| Compound | Symmetry | Case | experiment | Method | Remark | Result |
|---|---|---|---|---|---|---|
| Ni3V2O8 | Cmce | - | bulk modulus 139 GPa (kagome staircase, orthorhombic, 298 K, third-order Birch-Murnaghan fit, hydrostatic data up to 7.6 GPa, synchrotron powder XRD) | AM05 | - | bulk modulus B_0 144 GPa |
| Cu3PS4 | Pmn21 | - | - | HSE06 | - | heat of formation -0.40 eV/atom |
| ZrTe3O8 | Ia-3 | - | - | r2SCAN | - | optical dielectric constant 4.35 |
| Au3 Hf1 | Pmmn | - | - | vdW-DF-cx | - | heat of formation -0.53 eV/atom |
| niobium tin carbide MAX phase | - | - | Young's modulus 216 GPa | r2SCAN0 | - | shear modulus of a randomly oriented polycrystal 103 GPa; aggregate Young's modulus 261 GPa; orientation-averaged Poisson's ratio 0.271; elastic stiffness coefficient c11 301 GPa; elastic stiffness coefficient c12 116 GPa; elastic stiffness coefficient c13 144 GPa |
| cementite (triiron carbide) | - | - | volume 9.66 Å³/atom (4 K, diffraction) | MACE-MPA-0 (a learned potential that was trained on PBE), at its own relaxed structure and not DFT's | - | V/N 9.5 Å³ per atom |
| Eu1 Mg2 Sb2 | P3̄m1 | - | - | revPBE+D3 | - | spin magnetic moment of Eu 6.83 Bohr magnetons |
| L21 Ni₂NbGa | - | - | - | MACE-MPA-0 (a learned potential that was trained on PBE), at its own relaxed structure and not DFT's | - | V/N 13.5 Å³ per atom |
| helvite (Be₃Mn₄Si₃O₁₂S) | - | - | - | SCAN | - | heat of formation -2.60 eV/atom |
| niobium triselenide | P2₁/m | - | - | SCAN, Reuss's bound, as under hydrostatic pressure | - | bulk modulus B_0 27 GPa |
| Mg2Cu | Fddd | - | volume 18.22 Å³/atom (diffraction) | PBE0 | - | V/N 18.2 Å³ per atom |
| D022 vanadium trialuminide | - | - | formation enthalpy -111 kJ/mol (at 298 K, by calorimetry) | RPBE | - | heat of formation -0.28 eV/atom |
| defect chalcopyrite zinc gallium sulfide | - | - | - | SCAN | - | heat of formation -0.85 eV/atom |
| monoclinic CaSi₂O₅ | - | - | bulk modulus 178.2 GPa (titanite structure, A2/a, isothermal, high-pressure phase, K' fixed at 4, high-pressure X-ray diffraction) | r2SCAN | - | bulk modulus B_0 181 GPa |
| osmium | P6₃/mmc | - | shear modulus 275.2 GPa (single crystal, Hill average of measured single-crystal constants), Young's modulus 620 GPa (hexagonal, 298 K), Poisson's ratio 0.25 (hcp, 298 K, annealed), C11 749.5 GPa (single crystal, 300 K), C12 229.9 GPa (single crystal, 300 K), C13 217.8 GPa (single crystal, 300 K) | revPBE | - | shear modulus of a randomly oriented polycrystal 257 GPa; aggregate Young's modulus 632 GPa; orientation-averaged Poisson's ratio 0.230; elastic stiffness coefficient c11 717 GPa; elastic stiffness coefficient c12 215 GPa; elastic stiffness coefficient c13 211 GPa |
| Ca4GdO(BO3)3 | Cm | - | volume 12.49 Å³/atom (diffraction) | PBE | - | V/N 12.8 Å³ per atom |
| RbPSe6 | Pca21 | - | - | optB88-vdW | - | heat of formation -0.35 eV/atom |
| elpasolite cesium sodium iron chloride | - | at the r2SCAN+U+rVV10 geometry | band gap 2.48 eV (cubic ordered double perovskite, single crystal, 90 K, optical absorption) | G0W0 from HSE06 | - | calculated VBM–CBM gap 4.78 eV |
| α-cerium dicarbide | - | - | - | vdW-DF2 | in its own antiferromagnetic order | magnetic moment per atom 0.00 μB per atom |
| barium pentatitanate | P2₁/c | - | static permittivity 41 (ceramic, at 10 GHz, hot pressed) | r2SCAN | - | static dielectric constant 49.3 |
| Heusler Ru₂TiSn | Fm3̄m | - | - | BEEF-vdW, with its ensemble's spread | - | heat of formation -0.57 eV/atom |
| TbIG | Ia3̄d | - | - | PET-OMat, Reuss's bound at 300 K, on a structure that the potential relaxed and DFT didn't | - | bulk modulus B_0 141 GPa |
| Cr2O3 | R-3c | - | bulk modulus 224 GPa (corundum) | BLYP | - | bulk modulus B_0 196 GPa |
| beta-NaFeO2-type lithium selenogallate | - | - | volume 22.98 Å³/atom (diffraction) | PBE | - | V/N 24.1 Å³ per atom |